First-principles data

| Formula | Space group | Functional | Remark | Result | measured |
|---|---|---|---|---|---|
| Sc2Se3 (scandium sesquiselenide) | C2/m, monoclinic | LDA | - | v_t (polycrystal) 2.555 km s⁻¹; θ_D from elastic constants 299.5 K | - |
| CaAl2SnO6 | R3 | r2SCAN | - | softest optical mode frequency at q = 0 (negative if unstable) 184.0 cm⁻¹; average ε_∞ 3.632; long-wavelength index of refraction (isotropic average) 1.906; optical anisotropy Δn (n_e − n_o) -0.066 | - |
| In2CuO4 | I4/mmm, tetragonal | PBEsol+DMFT | - | calculated E_gap 0.00 eV | - |
| CaSO4 | I41/amd | r2SCAN | without LO-TO splitting | highest phonon wavenumber at q = 0 (without LO–TO splitting) 1119 cm⁻¹ | CaSO4 (Cmcm): highest zone-centre phonon = 1160 cm⁻¹ (Raman) |